Calculated properties

Compound; Symmetry; System; Theory; Ionisation energy [eV]; expt.
trigonal La3YO6 (11-20) surface; P3m1; 7.7 Å film; r²SCAN+rVV10; 4.26; -
orthorhombic TiSiO4 (100) surface; Cmmm; 9.4 Å film; PBEsol; 7.52; -
rhombohedral GaS; R-3m; 2D sheet, 2 layers; HSE06@PBE; 6.44; GaS (P63/mmc): ionisation energy = 6.5 eV
trigonal CaCd2As2 (11-20) surface; P-3m1; 4.4 Å film; WC; 4.69; -
MgGeP2; I-42d; (110) surface, 4.1 Å film; SCAN; 5.90; -
sphalerite (ZnS); -; (110) facet, 3.9 Å film; LAK; 6.40; ionisation energy = 7.5 eV ((110) face, photoemission)
wurtzite ZnTe (10-10) surface; P63mc; 3.7 Å film; PBE0@PBE; 6.24; ZnTe (phase not stated): ionisation energy = 5.76 eV (photothreshold)
tetragonal ordered Cd0.5Zn0.5Te (110) surface; I-42d; 8.9 Å film; PBE; 5.33; -
zinc-blende Sn0.5Ge0.5 (110) surface; -; 8.6 Å film, hydrogen-capped; PBE; 4.60; -
monoclinic CaMgH4 (100) surface; P21/m; 11.5 Å film; r²SCAN+D4; 6.11; -
tetragonal Li4NH (001) surface; I41/a; 7.4 Å film; r2SCAN; 2.44; -
monoclinic Sn2Sb2Te5 (010) surface; Cm; 6.2 Å film; PBEsol; 4.35; -
Bi4Sb2Te9; C2/m; sheet, 1 layer; PBE+D3(BJ); 5.13; -
alpha-SnO; P4/nmm; sheet, 3 layers; LDA; 4.55; SnO (P4/nmm): ionisation energy = 4.65 eV (film, p-type, measured in air, photoelectron spectroscopy in air)
rhombohedral Al2CS (11-20) surface; R3m; 8.6 Å film; HSE06; 5.07; -
monoclinic SiO2 (010) surface; Cc; 4.4 Å film; HSE06@PBE; 9.65; SiO2 (amorphous): ionisation energy = 9.4 eV